Calculated properties

Task: estimate the MACE-MPA-0 (machine-learned potential) result for SiGe3O8 (space group Immm) (+3% biaxial strain in the (001) plane).
Answer: volume 9.8 Å³ per atom

Task: estimate the LDA result for ZnB₂CSi (space group Pmn2₁).
Answer: volume 12.0 Å³ per atom

Task: estimate the MACE-MPA-0+D3(BJ) (machine-learned potential) result for ordered Mg₀.₂₅Zn₀.₇₅O (space group Pmm2) (biaxial ε_∥ = -0.75%, (001) plane).
Answer: volume 12.0 Å³ per atom

Task: estimate the PBEsol result for MgMnTe2 (space group Cm) (+2.25% uniaxial strain along [001]).
Answer: volume 31.6 Å³ per atom

In experiments on unstrained MnS2 (Pa-3), the volume is 18.76 Å³/atom (diffraction).
Task: estimate the PBE result for MnS₂ (space group Pnnm) (biaxial ε_∥ = +4.5%, (001) plane).
Answer: volume 15.2 Å³ per atom

Q: What does PBEsol give for In₃PAs₂ (space group P6₃mc)?
A: The volume is 27.2 Å³ per atom.

Task: estimate the BLYP result for TaW₃N₄ (space group Amm2) (biaxial ε_∥ = +2%, (001) plane).
Answer: volume 11.2 Å³ per atom

Task: estimate the PET-MAD-S 1.6 (machine-learned potential) result for Sr₂Cu₃InO₇ (space group Pmmm) (P = 4 GPa).
Answer: volume 11.8 Å³ per atom

Task: estimate the vdW-DF2 result for TiTaW₂Mo₄ (space group P4/mmm) (biaxial ε_∥ = +1.5%, (001) plane).
Answer: volume 17.3 Å³ per atom

Q: What does PBE give for Y2TiAlO6 (space group Fm-3m)?
A: The volume is 11.0 Å³ per atom.

Task: estimate the PBEsol result for Pd₅InAs (space group P4/mmm) (biaxial ε_∥ = +3%, (001) plane).
Answer: volume 16.3 Å³ per atom

Task: estimate the PBEsol result for Sr₂NiMoSe₆ (space group Fm-3m).
Answer: volume 23.1 Å³ per atom